Simulation summary

We ran HSE on orthorhombic scandium vanadium oxide ScVO4 (space group Cmcm, no. 63) and found that its theoretical band gap is 4.71 eV. Measurements on ScVO4 (I41/amd) find an optical gap of 3.49 eV (77 K, lowest band of the luminescence excitation spectrum). When hexagonal Y2O2S (space group P-3m1, no. 164) is calculated with r²SCAN+rVV10, the D_calc is 4.93 g/cc, the decomposition energy (negative if stable) is -111 meV per atom and the energy of cohesion is 7.06 eV per atom. As measured, it has a density of 4.86 g/cm³ (trigonal, 293 K). When cubic cesium tin selenide Cs4SnSe4 (space group P-43n, no. 218) is calculated with r²SCAN+rVV10, the E_form is -1.26 eV per atom. When orthorhombic palladium oxide PdO2 (space group Pnma, no. 62) is calculated with HSE, the theoretical band gap is 2.24 eV.